DFT results

formula; space group; system; expt.; method; result
fcc copper; -; -2.25% biaxial (001) strain at constant perpendicular cell length; unstrained Cu (Fm-3m): plasma energy 9.3 eV (bulk, Drude parameter), plasma energy 9 eV (approximate, Drude plasma energy); DFT (LDA); "DOS within ~0.2 eV of E_F 0.269 states/eV per atom; avg. Fermi velocity v_F 11.65 10⁵ m/s; Drude plasma energy ħω_p averaged over directions 9.735 eV; in-plane Drude plasma frequency 9.732 eV; c-axis unscreened plasma energy 9.740 eV; product of resistivity and electron mean free path, averaged over directions 6.099 10⁻¹⁶ Ω m²"
zinc-blende gallium antimonide; No. 216; pressure: 1 GPa; GaSb (zincblende, F-43m) at ambient pressure: bulk modulus 57 GPa; PET-OMAD-S (machine-learned potential); K_0 53 GPa
Bi₃Sr; No. 221; -; -; DFT (LDA); K_0 52 GPa
titanium difluoride (TiF₂); No. 225; -; volume 11.42 Å³/atom (diffraction); DFT-PBEsol; average volume per atom 11.0 Å3/atom